First-principles data

When K2AgVS4 in Fddd (geometry from r2SCAN plus rVV10 nonlocal correlation) is calculated with LC-ωPBE, the calculated smallest valence-to-conduction band separation at the same k-point is 7.17 eV. When CuSiO3·H2O in R-3 is calculated with BLYP, the heat of formation is -1.56 eV/atom. Experimentally, CuSiO3·H2O (R-3) has a formation enthalpy of -324.8 kcal/mol for CuSiO3(H2O) (dioptase). When ilmenite cobalt titanate (geometry from r2SCAN plus rVV10 nonlocal correlation) is calculated with HSE06 (remark: on the structure from r²SCAN+rVV10, of the electrons alone, at long wavelengths), the RI is 2.30 and the optical birefringence is 0.176. When Zr3Al in Pm-3m is calculated with PBE+D3, the heat of formation is -0.32 eV/atom. When ScRh3 in Pm-3m is calculated with PBEsol, the lattice constant a is 3.871 Å. Experimentally, it has a = 3.898 Å (diffraction). We ran OFR2 on Ga2SnGeS6 in Fdd2 and found that its lattice constant a is 7.160 Å, its lattice constant b is 45.067 Å and its unit-cell parameter c is 11.730 Å. Experiment gives it a = 7.229, b = 45.366, c = 11.607 Å (298 K, diffraction, on the paper's own axes). When fluorite-type strontium fluoride is calculated with BLYP, the electronic contribution to the dielectric constant is 2.18. Experimentally, it has an electronic permittivity of 2.08 (fluorite). We ran revTPSS on sodium tungstate (Na2WO4) in Fd-3m and found that its average volume per atom is 13.8 A^3/atom. As measured, Na2WO4 (Fd-3m) has a volume of 13.59 Å³/atom (298 K, diffraction).